cinnabar (mercury(II) sulfide) (No. 154), -0.8% isotropic strain within the (11-20) plane by PBEsol+D3 (remark: without LO-TO splitting) => highest zone-center phonon 315 cm-1 [lab value: unstrained HgS (P3121): highest zone-centre phonon = 342 cm⁻¹ (Raman and infrared spectroscopy)]
PbScIO6 (No. 149) by MACE-MPA-0 (machine-learned potential) (remark: without LO-TO splitting) => highest zone-center phonon 663 cm-1
Au3SbSeTe3 (No. 160) by DFT (PBEsol) (remark: without LO-TO splitting) => highest zone-center phonon 145 cm-1
SbTe2 (C2/m), on the lattice of AsTe2 by PET-OMat-S (machine-learned potential) (remark: without LO-TO splitting) => highest zone-center phonon 158 cm-1